Simulation summary

- TiTaC2 (space group R-3m), V substituting for Ta, 1 in 8: r2SCAN DOS near E_F (about ±0.4 eV) 0.295 states/eV per atom
- NaCl-type barium selenide (0 0 1) surface, 9.9 Å thick: PBEsol average nearest-neighbor distance 3.237 Å, distance between the top and bottom atomic planes of the slab 6.511 Å, minimum nearest-neighbour distance 3.218 Å
- ordered Sn0.75Ge0.25C (space group Pm): rev-vdW-DF2 DOS near E_F (about ±0.4 eV) 0.123 states/eV per atom
- silver indium telluride (space group R3m), Mg substituting for Ag, substituted fraction x = 1/7: PBE energy of substitution -1.2 eV
- cubic perovskite lead metastannate, neutral vacancy on the Pb sublattice, 40-atom cell, μ_i = μ_i(pure element): PBEsol formation energy 4.4 eV
- ordered Al0.75Ga0.25H3 (space group R-3m): PBE (remark: doubtful) average distance between Ga and its 6 nearest neighbours 1.742 Å
- TaPO5 (space group C2/c): r2SCAN mean atomic volume 13 Å³/atom [experiment: TaPO5 (P21/c): volume = 14.08 Å³/atom (diffraction)]
- vacancy-ordered double perovskite cesium tin(IV) bromide (1 1 1) surface (space group Fm-3m), 18.7 Å thick: PBE (remark: doubtful: it includes the strain energy of another functional's geometry) γ_surf 0.0 J m⁻²